- Zr$_{2}$TiMo$_{3}$N$_{6}$ [P312, trigonal]: optB86b-vdW calculated energy gap 0.00 eV
- HfWSSe$_{3}$ [P3m1, trigonal]: PBEsol average DOS within approximately ±0.2 eV of the Fermi level 0.218 states/eV per atom
- half-Heusler ZrPdGe [F-43m]: PBEsol (remark: doubtful) static dielectric constant 22.6
- Ga$_{2}$AlAs$_{3}$ [C222$_{1}$, orthorhombic]: PET-OMat-S (machine-learned potential) lowest zone-centre optic mode frequency (negative when imaginary) 71.79 cm⁻¹, lattice thermal conductivity at 300 K, averaged over x, y and z 24.12 W m-1 K-1, lattice thermal conductivity (κ$_{xx}$ + κ$_{yy}$ + κ$_{zz}$)/3 at 300 K with one isotope per element 24.41 W m-1 K-1
- Cd$_{2}$Hg$_{4}$STe$_{5}$ [P3m1, trigonal], uniaxial strain ∥ [1-100]: +1%: PBEsol elastic strain energy 0.292 meV atom⁻¹, σ (uniaxial, tension positive) 0.331 GPa
- TaNi3 [P63/mmc]: PBEsol ρ$_{ab}$ (phonon-limited, 300 K) 28.69 uOhm cm, c-axis electron-phonon resistivity at 300 K 30.86 uOhm cm, total EPC strength λ 0.338, electron MFP at 300 K 7.588 nm
- LiHg$_{2}$TlTe$_{2}$Se$_{2}$ [C2, monoclinic]: r2SCAN m$_{h}$* (harmonic average over directions) 0.112 m_e
- CuSbS [Pnma, orthorhombic]: PBEsol+U calculated energy gap 0.19 eV
- NbBSe [R-3m], -0.75% uniaxial strain along [1-100]: r2SCAN+D3(BJ) (remark: without LO-TO splitting) ω$_{max}$(Γ) 691 cm⁻¹
- La$_{3}$YTe$_{4}$F$_{4}$ [P2/m, monoclinic]: LDA m$_{h}$* (harmonic average over directions) 0.377 m_e
- LaScCuSi$_{2}$ [I-4m2, tetragonal]: r2SCAN-L (remark: doubtful: it includes the strain energy of another functional's geometry) formation enthalpy -0.61 eV/atom
- sphalerite-type CdTe, (110) plane strained biaxially by -1%: r2SCAN volume per atom 34.9 Å^3/atom; vs experiment: unstrained CdTe (F-43m): volume = 34.01 Å³/atom (diffraction)
- AlGaSe$_{5}$ [I-4, tetragonal], at 1 GPa: MS0 calculated energy gap 2.09 eV
- AuSbSn [P4/nmm, tetragonal]: PBEsol (remark: without LO-TO splitting) ω$_{max}$(Γ) 127 cm⁻¹
- Zr$_{2}$Si$_{2}$TeSe [P4mm, tetragonal]: LDA average DOS within approximately ±0.2 eV of the Fermi level 0.154 states/eV per atom
- monoclinic KO$_{3}$Cl: PBEsol (remark: without LO-TO splitting) ω$_{max}$(Γ) 936 cm⁻¹; vs experiment: highest zone-centre phonon = 982 cm⁻¹ (Raman)
- LaPbO$_{2}$Br [I4mm, tetragonal]: LDA electron effective mass 0.42 m_e
- Rb$_{2}$NaCaF$_{6}$ [Fm-3m, cubic], at 6 GPa: r2SCAN (remark: doubtful: a missing or small moment may come from starting with too little spin, or none) average DOS within approximately ±0.2 eV of the Fermi level 1.866 states/eV per atom
- CaSnTe$_{2}$ [P4/mmm, tetragonal], (001) plane strained biaxially by -4.5%: PET-OMat-S (machine-learned potential) elastic strain energy 50.29 meV atom⁻¹, mean biaxial stress (tension positive) -6.109 GPa
- LaAg$_{2}$ [I4/mmm, tetragonal]: r2SCAN (remark: without LO-TO splitting) ω$_{max}$(Γ) 132 cm⁻¹
- Ga$_{3}$Al$_{2}$BP$_{6}$ [P3m1, trigonal]: GFN1-xTB (tight binding) (remark: without LO-TO splitting) ω$_{max}$(Γ) 640 cm⁻¹
- vacancy-ordered double perovskite Cs$_{2}$HfCl$_{6}$: HSE06 calculated smallest direct gap 5.651 eV; vs experiment: optical gap = 5.6 eV (powder, photoluminescence excitation maximum of the intrinsic 375 nm emission)
- LaCuZnGa$_{2}$ [I-4m2, tetragonal]: HSE06 K$_{0}$ 80 GPa
- Sr$_{3}$ZnAl$_{3}$Si$_{2}$ [P-62m, hexagonal]: TM formation enthalpy -0.28 eV/atom